At the r2SCAN+rVV10, harmonic level, CaLa2GeO6 in R-3 shows a lowest zone-center optical phonon frequency from r2SCAN (imaginary modes shown as negative) of 85 cm⁻¹, a r2SCAN frequency of the highest-lying Γ phonon before the LO-TO correction of 700 cm⁻¹, an ω_min at cell-doubling q-points (r2SCAN, negative if imaginary) of 60 cm⁻¹, a frequency of the most unstable phonon mode from r2SCAN (negative, or 0 if all modes are stable) of 0 cm⁻¹, a highest lattice vibrational frequency from the r2SCAN meta-GGA of 707 cm⁻¹ and a mode-averaged phonon frequency ω_avg from the r2SCAN meta-GGA of 323 cm⁻¹.
At the r²SCAN level, the MnMoP (013) surface in #62 shows a surface energy of 1.7 J m-2.
At the r²SCAN level, the MnSiB (001) surface in #11 shows a vacuum work function of 4.5 eV.
According to HSE, Sr-åkermanite (MgSr2Si2O7) in #113 has a computed energy band gap of 6.3 eV. Measurements on it find an optical gap of 7.29 eV (powder, 10 K, host exciton peak in synchrotron VUV excitation spectrum).
At the r²SCAN level, Ti3C in #71 shows an average volume per atom of 15 Å3/atom.
According to r²SCAN, the (110) surface of CaBeO2 in I-42d has a surface energy of 0.6 J m-2.
According to derived from G₀W₀@r2SCAN, GaSI in #58 has a computed smallest direct gap from G₀W₀, neglecting the electron–hole interaction of 2.75 eV.
At the r²SCAN level, CdO in Fm-3m shows a modulus of rigidity (G) of 53 GPa and a Young modulus of 143 GPa.
According to r²SCAN, Ba3P14 in #14 has a net spin moment of 0.0 μ_B/atom.
At the r2SCAN+U+rVV10 level, TaO5P in #19 (treated as non-magnetic) shows a K0 of 64 GPa.
At the r2SCAN+DMFT at 600 K, paramagnetic level, γ-Nb4N3 shows a ratio of the DMFT effective mass to the band mass of 1.09, a DMFT Sommerfeld coefficient per mole of formula units of 7.0 mJ/(mol K²), an instantaneous local moment from dynamical mean-field theory of 1.619 Bohr magnetons, a long-time local moment from DMFT of 0.08 Bohr magnetons and a band gap of the paramagnetic state from DMFT of 0.0 eV. Measurements on NbN0.75 (alloy) find a band gap of 0 eV (metallic, no gap).
At the diffusion Monte Carlo on cohesion (with LDA's fixed nodes, against r2SCAN+rVV10) level, cubic K3Sb shows a diffusion Monte Carlo correction to the cohesive energy of -0.09 eV/atom.
According to GGA-PBEsol, L21 FeCo2Ge has a modulus of rigidity (G) of 78 GPa and a Young modulus of 207 GPa.
At the r²SCAN level, topaz (Al2SiO4F2) shows a net spin moment of 0.0 μ_B/atom.
At the r²SCAN level, Co21In2B6 in Fm-3m shows an E_f of -0.1 eV/atom.
At the r2SCAN+U level, NiKSbO4 in #8 shows a maximum local magnetic moment of 1.68 Bohr magnetons, a magnetic polarization J of 0.00 T and an energy by which FM order is favored over the best competing order of -5 meV per magnetic atom.
At the r²SCAN level, the BeZnGe2N4 (210) surface in #7 shows a surface energy of 1.9 J m-2.
At the diffusion Monte Carlo on cohesion (with LDA's fixed nodes) level, Ca2BN2F in Pnma shows a DMC atomization energy per atom of 5.45 eV/atom.
According to r²SCAN, GaAg2BS4 in #82 has a K0 of 80 GPa.
According to r²SCAN, Ga3ZnZr4 in #25 has a net spin moment of 0.0 μ_B/atom.
At the r²SCAN level, Tl4SiS4 in Cc shows a D_calc of 6.34 g/cm3, a decomposition energy ΔEd (compound minus competing phases) of -27 meV atom⁻¹ and a cohesive energy of 3.40 eV/atom. In experiments on Tl4SiS4 (monoclinic), the density is 6.59 g/cm³ (calculated from lattice parameters, X-ray).
According to r²SCAN, Ga3SiCN3 in #31 has a modulus of rigidity (G) of 133 GPa and a Young modulus of 328 GPa.
At the r²SCAN level, Ti6MnRu5 in Immm shows a D_calc of 8.27 g/cm3, a decomposition energy ΔEd (compound minus competing phases) of -5 meV atom⁻¹, a cohesive energy of 5.96 eV/atom and a DOS at the Fermi level of 0.24 per eV per atom.
At the r2SCAN+U level, Ni3CuO4 in #65 shows a modulus of rigidity (G) of 90 GPa and a Young modulus of 235 GPa.
According to HSE, hexagonal InErO3 (remark: 4f levels left out) has a computed minimum direct band gap of 3.79 eV.
At the r²SCAN level, huntite-type YAl3B4O12 shows a modulus of rigidity (G) of 92 GPa and a Young modulus of 239 GPa.
At the HSE level, Ba4OF6 in #137 shows an E_f of -3.8 eV/atom.
According to r²SCAN, the CuAl2-type Fe2B (310) surface has a surface energy of 3.0 J m-2.
According to r²SCAN, SnVO2 in C2/m (remark: the magnetic order is undecided) has a maximum local magnetic moment of 1.57 Bohr magnetons, a magnetic polarization J of 0.42 T, an absolute DOS spin polarization at EF of 34 % and an energy by which FM order is favored over the best competing order of 4 meV per magnetic atom.
According to HSE, Li5Fe3Ti2O10 in P1 has a computed energy band gap of 1.5 eV.
At the r²SCAN level, CdP4 in #14 shows a modulus of rigidity (G) of 32 GPa and a Young modulus of 83 GPa.
At the r²SCAN level, Mg3Te2Se in Cc shows an average volume per atom of 31 Å3/atom.